First-principles data

Calculations on the (010) face of orthorhombic Rh₂O₃ (rhodium(III) oxide) in Pbcn (10.3 Å film) with HSE12 yield a computed min. direct gap of 1.550 eV. As measured, bulk Rh2O3 (III, Pbca) has a band gap of 1.2 eV.
With HSE06, we obtain for the (010) surface of Ga2SSeTe in Cc (10.3 Å film) a computed min. direct gap of 1.847 eV.
Calculations on a sheet of PbCdSn2S4 in Pm (2 layers) with HISS yield a computed min. direct gap of 0.341 eV.
Calculations on the beta-lead dioxide (110) surface (14.1 Å film) with HSEsol yield a computed min. direct gap of 0.707 eV.
Calculations on the (010) surface of CsRbTlBi in Imm2 (15.7 Å film) with HSE06 yield a computed min. direct gap of 0.541 eV.
Calculations on a 2D form of rhombohedral Cl₂GeY₂ in R3̄m (2 layers) with LDA (remark: doubtful: the gap is so narrow that the bands may be crossed or inverted) yield a computed min. direct gap of 0.478 eV.
With HISS+SOC, we obtain for a 2D form of hexagonal SeTe₂ in P6₃mc (2 layers) a computed min. direct gap of 0.886 eV and a reciprocal of the direction-averaged inverse hole effective mass of 1.481 mₑ.
With HISS, we obtain for trigonal O₈SiSrV₂ in P3̄ a computed min. direct gap of 5.374 eV.
Calculations on the (311) face of cubic Cu₂O (cuprous oxide) in Pn3̄m (6.4 Å film) with HSE06 yield a computed min. direct gap of 1.839 eV. As measured, bulk Cu2O (cuprite, Pn-3m) has a band gap of 2.17 eV.
With LDA, we obtain for monoclinic Ga₂Ge₂O₇ in P2₁/c a computed min. direct gap of 2.592 eV.
With PBEsol, we obtain for the orthorhombic CsHO (110) surface in Pnma (9.2 Å film) a computed min. direct gap of 2.925 eV.
Calculations on the (001) surface of SrPo in Fm-3m (13.5 Å film) with HSE06 yield a computed min. direct gap of 2.427 eV.